First-principles data

## Gd2Mg2CuAg3 [Pn-3m]
PBE results
elastic shear modulus: 10 GPa
modulus of elasticity: 28 GPa

## BaCuMnO3 [C2/c]
r2SCAN results
theoretical Eg: 1.29 eV

## SrAl2O4 (strontium monoaluminate) [P6_322]
HSE06 results
theoretical Eg: 5.16 eV
experimental value: SrAl2O4 (P21): band gap 6.5 eV

## Na2BaSn [P63mc]
r2SCAN results
electronic contribution to the dielectric constant from r2SCAN: 12.69

## Ni3PaS4 [Pm-3n]
r2SCAN results
crystal density: 6.98 g/cm^3
decomposition energy (negative if stable): 44 meV/atom
cohesive energy Ec: 4.98 eV/atom
DOS(EF): 0.58 per eV per atom

## LiMnPO4·3H2O [P3]
r2SCAN+U+rVV10 results
crystal density: 2.75 g/cm^3
decomposition energy (negative if stable): 42 meV/atom

## WCrB [P-62m]
PBE results
ΔHf: -0.36 eV/atom

## ordered Na0.5Li0.5TaO3 [R3]
r2SCAN results
crystal density: 7.16 g/cm^3
decomposition energy (negative if stable): 20 meV/atom
cohesive energy Ec: 6.46 eV/atom

## K2MnTiS4 [C2]
PBE results
crystal density: 2.27 g/cm^3
decomposition energy (negative if stable): 3 meV/atom
cohesive energy Ec: 4.09 eV/atom

## cubic cesium triiodogermanate [Pm-3m]
r2SCAN+rVV10 results
theoretical Eg: 0.46 eV
experimental value: CsGeI3 (phase not stated): band gap 1.6 eV (298 K, direct, p-type, approximate)

## RbCrF4 [P4/mbm]
r2SCAN with spin-orbit coupling in second variation results
orbital moment mL of the most magnetic atom calculated with r²SCAN: -0.029 μ_B

## Tl2HfI6 [P4/mnc]
r2SCAN+rVV10 results
atomic volume: 39.0 Å3/atom